DFT results

CaNi2Ge2 (I4/mmm) by DFT (LDA) → density of states within about 0.2 eV of the Fermi energy 0.598 states/eV per atom
Mg2CuO3 (Immm) by DFT (PBE) → density of states within about 0.2 eV of the Fermi energy 0.483 states/eV per atom, degree of spin polarisation around E$_{F}$ -73.73 %, largest local spin magnetic moment μ$_{spin}$ 0.593 μB
titanium(II) selenide (TiSe) (P6$_{3}$/mmc) by vdW-DF-C09 → density of states within about 0.2 eV of the Fermi energy 0.621 states/eV per atom
Nb$_{2}$ZrHf$_{2}$N$_{5}$ (Immm), biaxially strained by +1.5% in the (001) plane by DFT (PBE) (remark: doubtful: the k-mesh, or the interpolation on it, may be too coarse) → density of states within about 0.2 eV of the Fermi energy 0.459 states/eV per atom
fluorite-type Al2Cu (Fm-3m), +0.5% biaxial strain in the (111) plane by DFT (PBEsol) → density of states within about 0.2 eV of the Fermi energy 0.281 states/eV per atom, mean carrier speed at the Fermi energy 11.36 10⁵ m/s, energy relative to the unstrained structure 0.413 meV atom⁻¹, avg. in-plane stress (+ = tension) 1.082 GPa
VSiC2 (P63mc) by SCAN → density of states within about 0.2 eV of the Fermi energy 0.463 states/eV per atom
tetragonal molybdenum(IV) oxide by rev-vdW-DF2 → density of states within about 0.2 eV of the Fermi energy 0.493 states/eV per atom, degree of spin polarisation around E$_{F}$ 33.99 %, largest local spin magnetic moment μ$_{spin}$ 1.686 μB, relative total energy (Fd-3m phase taken as zero) -196.1 meV atom⁻¹
In$_{2}$CaSi$_{2}$ (P4mm), +2% biaxial strain in (001), no Poisson relaxation by AM05 → density of states within about 0.2 eV of the Fermi energy 0.199 states/eV per atom, energy relative to the unstrained structure 7.264 meV atom⁻¹, avg. in-plane stress (+ = tension) 1.985 GPa
titanium(IV) carbide (TiC) (Fm-3m), in the unit cell of VC by DFT (PBE) → density of states within about 0.2 eV of the Fermi energy 0.137 states/eV per atom, isotropic shear modulus μ (Hill approximation) 238.6 GPa, polycrystalline Young's modulus (Hill) 597.8 GPa, elastic stiffness coefficient c$_{11}$ 845.6 GPa, elastic stiffness coefficient c$_{12}$ 182.2 GPa, elastic stiffness coefficient c$_{44}$ 190.9 GPa [observed: unstrained TiC (Fm-3m): shear modulus = 186 GPa (single crystal, 298 K), C11 = 500 GPa, C12 = 113 GPa; unstrained TiC (NaCl type, Fm-3m): Young's modulus = 451 GPa (298 K); unstrained TiC (cubic, Fm-3m): C44 = 175 GPa (single crystal, 298 K)]
body-centered cubic metallic silver by DFT (PBEsol) → density of states within about 0.2 eV of the Fermi energy 0.279 states/eV per atom, mean carrier speed at the Fermi energy 13.74 10⁵ m/s, elastic stiffness coefficient c$_{11}$ 109.5 GPa, elastic stiffness coefficient c$_{12}$ 120.2 GPa, elastic stiffness coefficient c$_{44}$ 69.43 GPa
AgNiAsCl (R3m), at 20 GPa by DFT (PBEsol) → density of states within about 0.2 eV of the Fermi energy 0.450 states/eV per atom, mean carrier speed at the Fermi energy 3.925 10⁵ m/s
Al4P3Sb (R3m) by DFT (PBEsol) → density of states within about 0.2 eV of the Fermi energy 0.047 states/eV per atom
rock-salt indium monophosphide (Fm-3m) by DFT (PBE) → density of states within about 0.2 eV of the Fermi energy 0.561 states/eV per atom, mean carrier speed at the Fermi energy 6.985 10⁵ m/s
Si$_{2}$CGe (R3m) by PBE+D3 → density of states within about 0.2 eV of the Fermi energy 0.093 states/eV per atom
PtRu$_{5}$NbTa (Pmm2) by DFT (r2SCAN) → density of states within about 0.2 eV of the Fermi energy 0.910 states/eV per atom
rhombohedral Sb (R-3m), -0.5% uniaxial strain along [11-20] by MS2 (remark: doubtful) → density of states within about 0.2 eV of the Fermi energy 0.115 states/eV per atom
BaTl2 (P63/mmc), +1% biaxial strain in the (0001) plane by DFT (PBE) (remark: doubtful) → density of states within about 0.2 eV of the Fermi energy 0.181 states/eV per atom
silver gallium ditelluride (AgGaTe$_{2}$) (R-3m) by DFT (r2SCAN) → density of states within about 0.2 eV of the Fermi energy 0.478 states/eV per atom, mean carrier speed at the Fermi energy 7.033 10⁵ m/s
NbMo$_{2}$ZrN$_{4}$ (Cmmm) by DFT (PBE) → density of states within about 0.2 eV of the Fermi energy 0.623 states/eV per atom
lanthanum dialuminide (LaAl$_{2}$) (P6/mmm) by DFT (r2SCAN) → density of states within about 0.2 eV of the Fermi energy 0.513 states/eV per atom, mean carrier speed at the Fermi energy 5.201 10⁵ m/s
Zn$_{3}$Mn (Pm-3m) by RPBE → density of states within about 0.2 eV of the Fermi energy 0.495 states/eV per atom, mean carrier speed at the Fermi energy 4.490 10⁵ m/s, degree of spin polarisation around E$_{F}$ 3.66 %, largest local spin magnetic moment μ$_{spin}$ 2.186 μB [observed: Zn3Mn (α): ordered moment = 2.5 μB (for Mn, neutron diffraction)]
TaW3 (Ama2) by DFT (r2SCAN) → density of states within about 0.2 eV of the Fermi energy 0.610 states/eV per atom
Nb$_{2}$SnCGe$_{2}$ (I-4m2) by DFT (PBEsol) (remark: doubtful: it relaxed to a cell whose proportions differ from the given one's by over 8%) → density of states within about 0.2 eV of the Fermi energy 0.461 states/eV per atom
VMn$_{2}$SbTe$_{5}$, two-dimensional (2D) nanosheet, strained +1% along both in-plane axes by DFT (PBE) → density of states within about 0.2 eV of the Fermi energy 0.563 states/eV per atom, degree of spin polarisation around E$_{F}$ 50.56 %, largest local spin magnetic moment μ$_{spin}$ 4.098 μB